{"compound": "trigonal LaCaNaF6", "space_group": "#143", "method": "r2SCAN", "formation enthalpy [eV per atom]": -4.07}
{"compound": "monoclinic Sc3LaSe4O4", "space_group": "#5", "method": "HSE06", "formation enthalpy [eV per atom]": -2.50}
{"compound": "Mg2CdZnO4", "space_group": "Cm", "method": "PBEsol", "formation enthalpy [eV per atom]": -1.93}
{"compound": "cubic NiRuSc2", "space_group": "#225", "method": "PBEsol", "formation enthalpy [eV per atom]": -0.55}
{"compound": "Cs3RbLi2P2", "space_group": "Pm", "method": "r²SCAN+SOC", "formation enthalpy [eV per atom]": -0.48}
{"compound": "rhombohedral PbPt2Ti2Si", "space_group": "#160", "method": "PBEsol", "formation enthalpy [eV per atom]": -0.72}
{"compound": "triclinic Al2SeSBr2", "space_group": "#2", "method": "optB88-vdW", "remark": "doubtful: it includes the strain energy of another functional's geometry", "formation enthalpy [eV per atom]": -1.28}
{"compound": "pyrargyrite (Ag3SbS3)", "space_group": "R3c", "method": "PBEsol", "formation enthalpy [eV per atom]": -0.14, "experiment": "formation enthalpy -141 kJ/mol (298 K, EMF)"}
{"compound": "tetragonal VZrAs", "space_group": "#139", "method": "HSE06", "formation enthalpy [eV per atom]": -1.07}
{"compound": "rhombohedral ordered AlP0.4As0.6", "space_group": "#160", "method": "PBEsol", "formation enthalpy [eV per atom]": -0.49}
{"compound": "rhombohedral InSrB2O6", "space_group": "#148", "method": "HSE06", "formation enthalpy [eV per atom]": -2.20}
{"compound": "monoclinic Ga3P2Sb", "space_group": "#8", "method": "r2SCAN", "formation enthalpy [eV per atom]": -0.35}
{"compound": "monoclinic YLaRbKTe4", "space_group": "#10", "method": "LDA", "formation enthalpy [eV per atom]": -1.43}
{"compound": "Al2In2PAsSb2", "space_group": "Cm", "method": "TM", "formation enthalpy [eV per atom]": -0.12}
{"compound": "orthorhombic Au5Co", "space_group": "#65", "method": "PET-OMat-S (machine-learned potential)", "remark": "not the ground state; doubtful: it relaxed to a cell whose proportions differ from the given one's by over 8%", "formation enthalpy [eV per atom]": 0.12}
{"compound": "M-YTaO4", "space_group": "C2/c", "method": "MS0", "formation enthalpy [eV per atom]": -3.47, "experiment": "formation enthalpy -2067 kJ/mol (powder, 298 K, oxide melt solution calorimetry)"}
{"compound": "SrAg2Se2", "space_group": "I4/mmm", "method": "MS0", "formation enthalpy [eV per atom]": -0.85}
{"compound": "rhombohedral HgSnCs2Br6", "space_group": "#148", "method": "PET-OMAD-S (machine-learned potential)", "formation enthalpy [eV per atom]": -1.25}
{"compound": "rhombohedral MnCr3Hf2", "space_group": "#166", "method": "AM05", "formation enthalpy [eV per atom]": -0.16}
{"compound": "SnGeN2", "space_group": "P63/mmc", "method": "HSE06", "formation enthalpy [eV per atom]": 0.53}
{"compound": "cubic ordered Al0.25Ga0.75Sb", "space_group": "#215", "method": "r2SCAN", "formation enthalpy [eV per atom]": -0.24}
{"compound": "orthorhombic ordered WSi0.5Ge0.5", "space_group": "#65", "method": "HSE06", "remark": "doubtful: it includes the strain energy of another functional's geometry", "formation enthalpy [eV per atom]": 0.41}
{"compound": "Mg2AuAs", "space_group": "Fm-3m", "method": "vdW-DF", "formation enthalpy [eV per atom]": -0.46}
{"compound": "monoclinic Sc2CaSrP2O2", "space_group": "#6", "method": "r²SCAN+rVV10", "formation enthalpy [eV per atom]": -2.34}